First-principles data

PBEsol on HSE06 geometries gives interstitial F in InGaZnO4 [P2/m] (Ga and Zn ordered in rows, charge 0, spin 1/2, about Cs symmetry, nucleus: Zn with 4 O at 1.96 to 1.99 Å, 3.53 Å from the atom with the most spin, mean of 2 alike) (remark: the isotropic part lacks core polarization) a ⁶⁷Zn isotropic hyperfine interaction A_iso of -8.43 MHz and a ⁶⁷Zn dipolar hyperfine coupling T (A∥ = a_iso + 2T) of 1.19 MHz.
r²SCAN gives MnP-type PdSi [Pnma] an a-axis lattice constant of 5.5839 angstrom, a unit cell dimension b of 3.4474 angstrom and a cell length c of 6.1344 angstrom. When it is measured, a = 5.599, b = 3.381, c = 6.133 Å (diffraction, on the paper's own axes).
ωB97X-D3(BJ) gives gaseous WH2Cl4⁺ (doublet, rearranged, cation of: tetrachlorodihydridotungsten) a minimum W-H distance of 2.439 angstrom and a minimum W-Cl distance of 2.179 angstrom.
HSE gives the V_O–Ge_Al complex in alpha-aluminum oxide [R-3c, No. 167] (charge -2, spin 1/2, about C1 symmetry, nucleus: Al with 5 O at 1.84 to 2.03 Å, 2.68 Å from the atom with the most spin) a ²⁷Al nuclear quadrupole coupling constant (NQCC) of -4.78 MHz, a quadrupolar asymmetry parameter ηQ of 0.65, a Voronoi spin population of the atom of 0.057 electrons, a s-orbital spin population in the atom's PAW sphere of 0.007 electrons, a p-orbital spin population in the atom's PAW sphere of 0.011 electrons and a d-orbital spin population in the atom's PAW sphere of 0.005 electrons.
GGA-PBEsol gives Sr-doped m-HfO2 (P21/c), 6.25 cat% Sr, with 3.12% compensating O vacancies (cell and ions relaxed to zero stress, single Hf30Sr2O62 SQS cell) (remark: not checked against measurements) a ΔE relative to the polar Pca2_1 phase of -22.5 meV per formula unit.
HSE06 on r²SCAN+rVV10 geometries gives erbium-doped zinc blende AlN, 50 at.% on the cation sublattice (cell and ions relaxed to zero stress, single Al24Er24N48 SQS cell) (remark: not checked against measurements) a total energy difference with respect to the wurtzite phase of 159.3 meV per formula unit.
r²SCAN gives the 13 non-hydroxyl O atoms (those within 4 Å of the defect) at interstitial H (charge +1; as a hydroxyl; nearest metals Ga at 2.2 Å, Zn at 2.4 Å, Zn at 2.5 Å, Zn at 2.6 Å and Ga at 2.7 Å) in a-GaZnO (Ga:Zn = 1:1) (remark: not checked against measurements; a learned potential made the glass; without the cell's charged background, about 0.2 eV higher per unit of positive charge) a mean initial-state ΔEB(O 1s) relative to the same atoms with no defect of 0.12 eV.
binary-encounter-Bethe (BEB) theory on Hartree-Fock orbitals with an ωB97M-V threshold gives gaseous [LiF]2 (name: lithium fluoride dimer) (remark: not checked against measurements; its ionization threshold is unsure) an electron-impact ionisation rate coefficient for Maxwellian electrons at kT = 2 eV of 4.6e-17 m³/s, an electron-impact ionisation rate coefficient for Maxwellian electrons at kT = 3 eV of 5.3e-16 m³/s, an electron-impact ionisation rate coefficient for Maxwellian electrons at kT = 5 eV of 4.4e-15 m³/s and an electron-impact ionisation rate coefficient for Maxwellian electrons at kT = 10 eV of 2.7e-14 m³/s.
HSE06 on r²SCAN geometries predicts that an O atom (bonded to 1 In and 3 Zn; 2.65 Å from the defect) at interstitial H (charge -1; as H on metal; nearest metals Zn at 1.7 Å, Zn at 1.8 Å, In at 2.7 Å, Zn at 2.7 Å and Zn at 2.9 Å) in a-InZnO (In:Zn = 1:3) (remark: such values missed their lab check; a learned potential made the glass; usually not the lowest form at this charge) has a nuclear quadrupole coupling constant C_Q of ¹⁷O of 1.87 MHz.
r²SCAN gives an O atom (bonded to 3 In; 3.47 Å from the defect) at an O vacancy holding one H (charge +1; as H on metal; the missing O was bonded to 2 In and 1 Ga; nearest metals In at 1.8 Å, In at 2.0 Å, Ga at 2.8 Å, In at 3.6 Å and Ga at 3.7 Å) in amorphous In-Ga oxide (In:Ga = 1:1) (remark: such values missed their lab check; a learned potential made the glass; includes a lasting rearrangement of the glass) a nuclear quadrupole coupling constant C_Q of ¹⁷O of 5.39 MHz and a ηQ of 0.39.
HSE gives La_i in zircon-type hafnium silicate (at the energy minimum of the migration path) (remark: not checked against measurements) a lowest principal elastic dipole moment at charge +3 and EF = Ev (positive sign: defect expands the lattice) of 28.8 eV, a middle eigenvalue of the elastic dipole tensor, charge state +3, EF at the valence band maximum (positive for lattice expansion) of 29.8 eV and a highest elastic dipole principal value for the defect with charge +3, Fermi level at the top of the valence band (expansion positive) of 50.5 eV.
RPBE//r²SCAN+rVV10 predicts that the etch step (*Ge)(*Si)(*SiF)SiF + F2(g) → (*Ge)(*SiF)SiF2 + *SiF (F2 breaking the Si-Si back bond; Ge in place of one of the site's Si neighbours) on Si(100)-(2×1):F with one F per dimer atom (1.18 nm² surface cell) (remark: not checked against measurements) has an E(product) − E(separated reactants) of -6.17 eV.
r²SCAN predicts that Pt_i in molybdenum disilicide [I4/mmm, No. 139] (remark: not checked against measurements; may not be converged with the cell's size) has a heat of solution of Pt from bulk platinum of 3.87 eV.
rev-vdW-DF2 predicts that N2 adsorbed on the Rh(111) surface precovered with 7.9 × 10^14 NH/cm² (surface cell area 1.01 nm²) has a minimum adsorbate–surface N–Rh distance of 1.90 angstrom and a N-N bond length of the adsorbed species of 1.13 angstrom.
r²SCAN ΔSCF on r²SCAN+rVV10 geometries gives an O atom (in a molecule with no bond to the surface; bonded to H and C; accepting 2 H bonds from O, donating an H bond to O) of intact adsorbed iPrOH on α-cristobalite SiO2(101) with 4.9 single silanols per nm² (coverage 0.61 per nm²) (remark: not checked against measurements) a core-level O 1s binding-energy shift (relative to O bonded to H and C in gaseous iPrOH) of 0.13 eV, an initial-state part of the O 1s shift (relative to O bonded to H and C in gaseous iPrOH) of 1.36 eV and a final-state (screening) part of the O 1s shift (relative to O bonded to H and C in gaseous iPrOH) of -1.23 eV.
HSE predicts that Rb2LaNb2O7 [Cmcm, No. 63] (structure relaxed with r2SCAN, axes chosen so that a > b > c) has a ρ₀λ product along a (constant mean free path approximation) of 617000 ×10⁻¹⁶ Ω m², a resistivity–mean free path product for transport along b, constant-λ approximation of 33.7 ×10⁻¹⁶ Ω m², a (ρ₀λ)_c, constant mean free path of 32.1 ×10⁻¹⁶ Ω m² and a constant-mean-free-path ρλ (harmonic mean over the three principal axes) of 49.3 ×10⁻¹⁶ Ω m².
GGA-PBEsol gives sigma-5 (310)[001] symmetric tilt grain boundary in fcc Ir with F impurity (Γ = 1/0.94 atoms/nm²) (remark: the same calculation in r2SCAN missed its lab check) an energy change on moving the solute from a substitutional site in bulk Ir to the most stable segregation site of -1.64 eV.
ωB97M-V//ωB97X-D3(BJ) predicts that the gas-phase dissociation SiCp⁺ → Si⁺ + Cp (remark: not checked against measurements) has a D(0 K) of 6.20 eV.
r²SCAN gives a Ga atom (bonded to 4 O; 3.39 Å from the defect) at an O vacancy (charge +2; the missing O was bonded to 2 Ga and 1 Zn; nearest metals Zn at 2.1 Å, Ga at 2.7 Å, Ga at 2.9 Å, Ga at 3.3 Å and Ga at 3.3 Å) in a-In–Ga–Zn–O with cation ratio In:Ga:Zn = 1:2:1 (remark: not checked against measurements; a learned potential made the glass; includes a lasting rearrangement of the glass; without the cell's charged background, about 0.2 eV higher per unit of positive charge; with the core hole its sign may differ) an initial-state gallium 1s core-electron binding energy minus its mean value in the film without defects of -0.13 eV and a Ga 1s BE shift (initial state only, same atom, defective minus pristine) of -0.28 eV.
PBEsol (partly with r²SCAN force constants) + T-matrix and Boltzmann transport gives Sb on In's site in zinc-blende InP [F-43m] (neutral, 1e20 defects/cm³) (remark: the same calculation in r2SCAN missed its lab check; from a small supercell, whose images affect the defect strongly; the force constants are rough) a κ_lat at room temperature with boundary scattering (L = 20 nm) of 3.36 W/m-K, a κ_lat at room temperature with boundary scattering (L = 100 nm) of 6.40 W/m-K and a κ_lat at room temperature with boundary scattering (L = 1000 nm) of 10.1 W/m-K.
r²SCAN-D4//ωB97X-D3(BJ) gives the gas-phase dissociative ionization e⁻ + SnMe3(tBu) → SnMe2(tBu)⁺ + CH3 + 2 e⁻ (remark: not checked against measurements) a thermodynamic energy threshold E_thr at 0 K of 8.90 eV.
r²SCAN gives a Ga atom (bonded to 4 O; 3.10 Å from the defect) at interstitial H (charge +1; as a hydroxyl; nearest metals Ga at 2.4 Å, In at 2.6 Å, In at 2.6 Å, Zn at 2.7 Å and Zn at 2.9 Å) in a-In–Ga–Zn–O with cation ratio In:Ga:Zn = 1:3:6 (remark: such values missed their lab check; a learned potential made the glass) a ⁷¹Ga NMR quadrupolar coupling parameter C_Q of 19.8 MHz and a ηQ of 0.69.
ωB97M-V//ωB97X-D3(BJ) predicts that the polar dissociation of an isolated GeOCl2 molecule to GeOCl⁺ and Cl⁻ by electron impact (remark: not checked against measurements) has a thermodynamic energy threshold E_thr at 0 K of 9.21 eV.
r²SCAN+rVV10 gives initially bare wurtzite-structure ZnO(10-10) in which each of 6.0 O per nm² has been replaced by 2 Br (1.34 nm² surface cell) (remark: from a provisional projection) a mean ICOHP of the intact Zn–O back bonds before modification, for surface Zn bonded to 1 Br of the added atoms of -2.14 eV and an average Zn-O back-bond ICOHP after surface modification (unbroken bonds, surface Zn with 1 added Br) of -2.04 eV.